| Formula | Space group | Case | Theory | Result | observed |
|---|---|---|---|---|---|
| vanadium niobium carbide (VNbC<sub>2</sub>) | R-3m | (10-10) face, thickness t = 3.6 Å | PBE | mean density of states in a window of roughly ±0.2 eV centred on E<sub>F</sub> 0.583 states/eV per atom | - |
| SnGe<sub>2</sub>N<sub>4</sub> | P2<sub>1</sub>/m | - | r2SCAN | longitudinal sound velocity v<sub>l</sub> (polycrystalline) 6.747 km/s; speed of sound (shear waves, polycrystal) 3.311 km/s; elastic-constant Debye temperature T<sub>D</sub> 462.6 K | - |
| Bi<sub>2</sub>Sb<sub>2</sub>SeTe<sub>4</sub>S | - | ultrathin sheet | PBE0@PBE | computed band gap 1.71 eV | - |
| nickel cobalt silicide (NiCo<sub>2</sub>Si<sub>6</sub>) | Immm | (100) face, thickness t = 7.5 Å | PBEsol | surface energy σ 1.88 J m⁻² | - |
| ordered Ge<sub>0.5</sub>Si<sub>0.5</sub>O<sub>2</sub> | I4<sub>1</sub>md | (110) face, thickness t = 4.3 Å | HSE06 | computed band gap 5.01 eV | - |
| Al<sub>4</sub>Ga<sub>4</sub>As<sub>3</sub>Sb<sub>5</sub> | P1 | Hg<sub>Ga</sub> (site 1 of 4), 1 out of 8 | PBE | substitution energy 0.88 eV | - |
| Pt2SSe3 | P3m1 | Te substituting for Se (site 1 of 3), 1 in 12 | PBE+D3(BJ) | unit cell dimension a 3.743 Å; c-axis lattice parameter 9.605 Å; average distance from the dopant site to its 3 nearest neighbors 2.632 Å; change in average atomic volume 1.623 % | - |
| TlSe-type InTlS<sub>2</sub> | I4/mcm | (100) face, thickness t = 7.7 Å | r2SCAN | mean nearest-neighbour distance 2.676 Å; height difference between the highest and lowest nuclei in the film 6.525 Å; min. internuclear distance 2.462 Å | - |
| Pt2SSe2Te | P3m1 | - | r2SCAN+D3(BJ) | enthalpy of formation -0.42 eV/atom | - |
| yttrium niobium oxide (YNbO<sub>4</sub>) | P2/c | (001) face, thickness t = 7.9 Å | SCAN | ionization potential 7.52 eV | - |
| CoPd intermetallic | P4/mmm | - | PBEsol | average volume per atom 12.7 Å3/atom | - |
| rhombohedral GeSe | R3m | - | LDA | average volume per atom 21.2 Å3/atom | GeSe (Pnma): volume = 22.57 Å³/atom (diffraction) |